Calculated properties

Compound	Space group	Case	Functional	Result	measured
BiCuO2	P2_1/m	-	r2SCAN meta-GGA	magnetic moment per atom 0.00 μB per atom	-
InGa3Sb2As2	P2_1	-	r2SCAN+rVV10	magnetic moment per atom 0.00 μB per atom	-
Pd6CuTe	C2/m	-	r2SCAN meta-GGA	enthalpy of formation -0.16 eV atom⁻¹	-
AgTaMoS4	Pmma	-	PET-MAD corrected by r2SCAN+rVV10, by classical dynamics	activation energy of silver self-diffusion in the defect-free crystal from molecular dynamics with a DFT-corrected interatomic potential 0.14 eV; log₁₀ of the 600 K Ag self-diffusivity D* (defect-free lattice, may be an upper limit) -4.37 log₁₀ of cm²/s; log10 partial ionic conductivity of silver at 600 K with no defects introduced (DFT-corrected force-field MD, value or upper bound) 0.33 S/cm	-
CaFeB4	Pbam	-	r2SCAN meta-GGA	mean atomic volume 9.4 Å3/atom	-
tetragonal KNbO3	-	-	r2SCAN+rVV10	crystal density 4.66 g/cc; decomposition energy (negative if stable) -89 meV per atom; atomisation energy per atom 6.08 eV atom⁻¹	KNbO3 (perovskite type): density 4.62 g/cm³ (X-ray cell volume)
CaCdZnAs2	P3m1	-	r2SCAN meta-GGA	bulk elastic modulus 59 GPa	-
(01-12) Hf2AsN2 surface	P-3m1	-	r2SCAN meta-GGA	surface energy per unit area 0.81 J/m^2	-
Na4CuSc2In3ZrS12	P21/m	-	HSE06 hybrid DFT	calculated E_g 1.92 eV	-
double perovskite Ba2LuNbO6	-	-	r2SCAN meta-GGA	crystal density 7.19 g/cc; decomposition energy (negative if stable) -85 meV per atom; atomisation energy per atom 6.60 eV atom⁻¹	-
HgCdIn6Ge6Sb2O28	P1	-	HSE06 hybrid DFT	calculated energy gap including spin-orbit interaction 2.81 eV	-
La16In14HfRuO48	P-1	-	r2SCANh	enthalpy of formation -2.86 eV atom⁻¹	-
Cu10Al11SiO23(OH)	Pm	-	r2SCAN+U+rVV10	interlayer sliding barrier 2.96 meV/Å^2; sliding barrier ΔE_slide (larger value if there are two inequivalent gaps) 2.96 meV/Å^2	-
HgCd2BeO4	Pmn2_1	-	HSE06 hybrid DFT	calculated E_g 1.28 eV	-
CsSc10Hf4Te24	C2/m	-	DFT (PBEsol)	enthalpy of formation -1.07 eV atom⁻¹	-
Cu3PS4	Pmn2_1	point defect Ni_Cu	the study of a defect (r2SCAN, along one configuration coordinate)	Huang–Rhys parameter S of the defect center 4.1; acceptor emission bandwidth at RT 0.23 eV	-
Zn2GaGeSiAs5	C222_1	-	r2SCAN+rVV10	magnetic moment per atom 0.00 μB per atom	-
Nb36O37	Cmmm	-	r2SCAN meta-GGA	magnetic moment per atom 0.00 μB per atom	-
Hf9Mo4Ni	P63/mmc	-	r2SCAN meta-GGA	enthalpy of formation -0.18 eV atom⁻¹	-
Sr2MgHgP2F2	P-4m2	-	r2SCAN+rVV10	enthalpy of formation -2.12 eV atom⁻¹	-
La3Tl	Pm-3n	-	DFT-LDA	mean atomic volume 30.4 Å3/atom	La3Tl (Pm-3m): volume 32.39 Å³/atom (diffraction)
(110) Mg2ZnP2 surface	I-42d	-	r2SCAN meta-GGA	surface energy per unit area 0.74 J/m^2	-
Na3VSe4	I-42d	-	HSE06 hybrid DFT	calculated E_g 1.86 eV	-
(01-12) MgSnF6 surface	R-3	against: CdTe	r2SCAN+rVV10	ionization potential (semilocal DFT) 11.39 eV; semi-local DFT electron affinity (EA) 5.40 eV	-